HSE06+D3(BJ)-ATM predicts that tetragonal LuSiGeNbO₈ (space group I4̄m2, No. 119) (at 8 GPa) has a computed min. direct gap of 4.763 eV.
PBE gives hexagonal copper hydride (CuH) (space group P6₃mc, No. 186) a computed min. direct gap of 1.450 eV.
Measurements on unstrained In2Ge2O7 (C2/m) find a band gap of 4.43 eV. HSE06@PBE predicts that monoclinic indium germanate (-1.5% biaxial strain in the (001) plane) has a computed min. direct gap of 3.874 eV.
PBEsol+D3(BJ) predicts that tetragonal Cs₂ClBr (space group P4/mmm, No. 123) (+3% biaxial strain in the (001) plane) has a computed min. direct gap of 4.559 eV.
r2SCANh gives rhombohedral Al₂TeSe (space group R3m, No. 160) a computed min. direct gap of 2.277 eV.
PBEsol gives HgZn3S4 (space group P3m1) (+1.12% shear strain between [1-100] and [11-20]) a computed min. direct gap of 0.718 eV.
B3LYP predicts that hexagonal Bi₂ScAlO₆ (space group P6̄m2, No. 187) has a computed min. direct gap of 3.261 eV.
PBE gives orthorhombic Cd₃Hg₃Zn₂Se₈ (space group Cmm2, No. 35) (+0.8% biaxial strain in the (001) plane) (remark: doubtful: the gap is so narrow that the bands may be crossed or inverted) a computed min. direct gap of 0.119 eV.
PBE0@PBE gives trigonal Al₂InGaO₆ (space group P3̄m1, No. 164) a computed min. direct gap of 5.427 eV.
PBE predicts that tetragonal BAl₃As₄ (space group P4̄m2, No. 115) has a computed min. direct gap of 0.877 eV.
HSE06@PBE predicts that CdZn3STe3 (space group Pm) (+2% biaxial strain in the (001) plane) has a computed min. direct gap of 1.504 eV.
PBEsol0 predicts that rhombohedral PbSb₂Te₄ (space group R3̄m, No. 166) (+1.5% biaxial strain in the (0001) plane) has a computed min. direct gap of 0.930 eV.
When RuS2 (Pa-3) at ambient pressure is measured, the smallest direct gap is 1.85 eV. HSEsol predicts that pyrite ruthenium disulfide (space group Pa3̄, No. 205) (at 6 GPa) has a computed min. direct gap of 2.147 eV.
HSE06@PBE predicts that GeSi2O6 (space group C222) has a computed min. direct gap of 6.463 eV.
As measured, unstrained PbF2 (CaF2 type, Fm-3m) has a band gap of 5.0 eV (approximate). GW (G₀W₀@PBE) gives beta-lead fluoride (+1.5% biaxial strain in the (111) plane) a computed min. direct gap of 6.545 eV.
PBE gives monoclinic HfZrTi₂O₈ (space group Pm, No. 6) a computed min. direct gap of 2.850 eV.
GW (G₀W₀@PBE) predicts that tetragonal HZO (HfZrO₄) (space group P4̄m2, No. 115) has a computed min. direct gap of 5.922 eV.
PBE predicts that GaY3N4 (space group P-43m) has a computed min. direct gap of 0.419 eV.
HSE06@PBE predicts that rhombohedral cadmium carbonate (CdCO₃) (space group R3̄c, No. 167) (on the lattice of MgCO3) has a computed min. direct gap of 6.298 eV.
Experimentally, unstrained CaS (Fm-3m) has a smallest direct gap of 5.3 eV. GW (G₀W₀@PBE) predicts that cubic calcium sulfide (CaS) (space group Fm3̄m, No. 225) (on the lattice of CaSe) has a computed min. direct gap of 4.707 eV.
PBE predicts that rhombohedral BaMgC₂O₆ (space group R3̄c, No. 167) (at 16 GPa) has a computed min. direct gap of 4.154 eV.
HSE06@PBE gives a sheet of Ga4TeSe2S a computed min. direct gap of 2.231 eV.
Measurements on unstrained PbO (P4/nmm) find a smallest direct gap of 2.84 eV (300 K, optical absorption). HSE06@PBE gives orthorhombic lead(II) oxide (PbO) (space group Cmc2₁, No. 36) (on the lattice of SnO) a computed min. direct gap of 2.560 eV.
WC gives cubic Cu₄ICl₃ (space group P4̄3m, No. 215) a computed min. direct gap of 0.522 eV.
GW (G₀W₀@PBE) gives monoclinic Mo₂SSe₂Te (space group Pm, No. 6) (-3% uniaxial strain along [010]) a computed min. direct gap of 1.375 eV.
HSE06 predicts that hexagonal ScGaO₃ (space group P6₃/mmc, No. 194) (+2.4% biaxial strain in the (11-20) plane, other dimensions held) has a computed min. direct gap of 4.400 eV.
revPBE predicts that tetragonal CdHgTe₂ (space group P4̄m2, No. 115) (+2% uniaxial strain along [100]) (remark: doubtful: the gap is so narrow that the bands may be crossed or inverted) has a computed min. direct gap of 0.063 eV.
PBE0 gives Cd2SSe (space group Cm) (-1% biaxial strain in the (100) plane) a computed min. direct gap of 2.360 eV.
RPBE predicts that cubic perovskite potassium magnesium fluoride (+0.5% biaxial strain in the (110) plane) has a computed min. direct gap of 7.147 eV.
HSE06@PBE gives Bi2Sb2SeTe5 (space group Cm) a computed min. direct gap of 0.271 eV.
Measurements on CuNbO3 (C2/m) find a smallest direct gap of 2.09 eV (powder, diffuse reflectance). HSE03 gives rhombohedral CuNbO₃ (space group R3̄, No. 148) a computed min. direct gap of 2.214 eV.
HSE06@PBE predicts that Al2CS (space group R3m) (-3.6% biaxial strain in the (0001) plane, other dimensions held) has a computed min. direct gap of 2.587 eV.